First-principles data

compound & space group & experiment & method & remark & result \\
\hline
CsAsO$_3$ & Pbcm & - & HSE06 hybrid DFT & - & formation energy -1.56 eV per atom \\
Mg$_3$Ga$_2$Se$_6$ & R3 & - & r2SCANh & - & volume 26.4 Å³ per atom \\
YFe$_8$Al$_4$ & I4/mmm & - & r2SCAN meta-GGA & - & formation energy -0.18 eV per atom \\
Cd2Si2Sb3P & C2 & - & HSE06 hybrid DFT & - & formation energy -0.04 eV per atom \\
Cd$_2$ZnSe$_3$ & Imm2 & - & r2SCAN+rVV10 & - & density 5.56 g/cm³; energy above competing phases 8 meV/atom; cohesive energy 2.83 eV/atom \\
β-antimony dioxide & C2/c & bulk modulus 105 GPa (powder, 296 K, synchrotron XRD in a diamond anvil cell) & r2SCAN meta-GGA & - & bulk modulus 103 GPa \\
TiNiPt$_6$ & P4/mmm & - & r2SCAN meta-GGA & - & calculated band gap 0.00 eV \\
SrRu$_3$O$_9$ & C2/m & - & r2SCAN meta-GGA & - & density 5.43 g/cm³; energy above competing phases 157 meV/atom; cohesive energy 4.83 eV/atom; states at Fermi level 0.48 per eV per atom \\
Ag$_6$NiF$_{12}$ & R$\bar{3}$ & - & r2SCAN meta-GGA & - & formation energy -1.46 eV per atom \\
La$_3$Mn$_4$Sn$_4$ & Immm & - & r2SCAN meta-GGA & - & formation energy -0.56 eV per atom \\
Hf$_3$SiO$_8$ & P$\bar{4}$3m & - & r2SCAN meta-GGA & - & density 9.20 g/cm³; energy above competing phases 69 meV/atom; cohesive energy 7.43 eV/atom \\
SrH(OH) & P21/m & - & r2SCAN meta-GGA & - & volume 14.1 Å³ per atom \\
Pr$_2$Mn$_3$CoSi$_4$ & P$\bar{4}$m2 & - & r2SCAN meta-GGA & 4f moments left out & largest atomic moment 3.56 μB; magnetisation 0.29 T; size of the spin polarisation at Fermi level 26 %; lead of parallel spins over the best other order -104 meV per magnetic atom \\
Ti$_2$In$_2$N & P6$_3$/mmc & - & r2SCAN meta-GGA & - & volume 16.5 Å³ per atom \\
Cu$_3$Co$_3$Te$_2$O$_{12}$ & R$\bar{3}$ & - & r2SCAN+U & - & net magnetic moment 0.00 μB per atom \\
(S$_8$)$_3$(AsI$_3$) & R3m & - & r2SCAN meta-GGA & - & density 2.43 g/cm³; energy above competing phases -1 meV/atom; cohesive energy 2.78 eV/atom \\
chalcopyrite magnesium silicon arsenide & - & - & r2SCAN meta-GGA & - & density 3.59 g/cm³; energy above competing phases -21 meV/atom; cohesive energy 3.45 eV/atom \\
AgIn$_3$As$_2$Se$_2$ & P$\bar{4}$m2 & - & r2SCAN+rVV10 & - & shear modulus 19 GPa; Young's modulus 50 GPa \\
SrB$_2$O$_4$ (strontium metaborate) & Pbcn & - & derived from the RPA on the volume (on r2SCAN's orbitals) & - & density by the RPA 3.38 g/cm³ \\
cubic zirconium pyrovanadate & Pa$\bar{3}$ & - & HSE06 hybrid DFT & - & volume 17.6 Å³ per atom \\
BeB$_{12}$C$_2$ & R$\bar{3}$m & - & r2SCAN meta-GGA & - & shear modulus 180 GPa; Young's modulus 428 GPa \\
MgPdAu$_4$ & C2/m & - & r2SCAN meta-GGA & - & density 15.06 g/cm³; energy above competing phases 28 meV/atom; cohesive energy 3.58 eV/atom; states at Fermi level 0.28 per eV per atom \\
TaAu$_2$(11$\bar{2}$2) surface & P6/mmm & - & r2SCAN meta-GGA & - & work function 4.80 eV \\
BiTh$_2$N$_2$ & I4/mmm & volume 22.62 Å³/atom (diffraction) & r2SCAN meta-GGA & - & volume 23.4 Å³ per atom \\